DFT results

DFT (PBE) run on CSiGe (Cm) finished: crystal density = 4.319 g/cc, mean nearest-neighbour distance = 1.853 Å, unit-cell parameter a = 11.44 Å, b = 3.352 Å, c = 4.999 Å, β (conventional cell) = 115.3 °
DFT (PBE) run on BeSc₂P₂Se (P6̄m2) (remark: doubtful: the cell is unstable against strain in DFT) finished: elastic stiffness constant C11 = 87.83 GPa, elastic stiffness constant C12 = 39.82 GPa, elastic stiffness constant C13 = 46.11 GPa, elastic stiffness constant C33 = 160.2 GPa, elastic stiffness constant C44 = -18.24 GPa
DFT (PBE) run on GdAgPb (P63/mmc) finished: mean atomic volume = 26 Å3/atom
HSE06@PBE run on ordered Mg₀.₅Hg₀.₅S (P4̄m2), -3.6% biaxial (001) strain at constant perpendicular cell length finished: calculated minimum direct band gap = 2.316 eV
DFT (PBE) run on monoclinic hafnium dioxide, uniaxially strained by +1.6% along [010] finished: unit-cell parameter a = 5.129 Å, b = 5.295 Å, c = 5.316 Å, crystal density = 9.818 g/cc, mean nearest-neighbour distance = 2.097 Å, shortest Hf nearest-neighbour distance = 2.064 Å [lab value: HfO2 (P21/c): a = 5.116, b = 5.172, c = 5.295 Å (on the paper's own axes); unstrained HfO2 (monoclinic, baddeleyite type, P21/c): density = 10.108 g/cm³ (298 K, X-ray density)]
DFT (PBEsol) run on cuprite dicopper oxide, [001], [110] shear strain component = +4.5% finished: strain-induced change in total energy = 0.326 meV atom⁻¹
DFT (PBEsol) run on P, sheet finished: CBM depth below vacuum = 4.2 eV
EAM (force field) run on PdCo₃ (R3̄m) finished: lowest zone-center optical phonon frequency (negative if imaginary) = 77.15 1/cm
BLYP run on K2NaCrF6 (Fm-3m) finished: mean atomic volume = 15 Å3/atom [lab value: volume = 14.17 Å³/atom (293 K, diffraction)]
rev-vdW-DF2 run on GeSi2C2 (R3m), at 0.5 GPa finished: density of states N(E) averaged over approximately EF ± 0.2 eV = 0.225 states/eV per atom
DFT (PBE) run on LaScO3 (C2/m), at 12 GPa finished: CBM effective mass = 1.41 m₀
PET-OMat-S+D3(BJ) (machine-learned potential) run on InGaPAs (P3m1), biaxial ε∥ = +1%, (112̄0) plane (remark: without LO-TO splitting) finished: highest Γ-point phonon frequency = 331 1/cm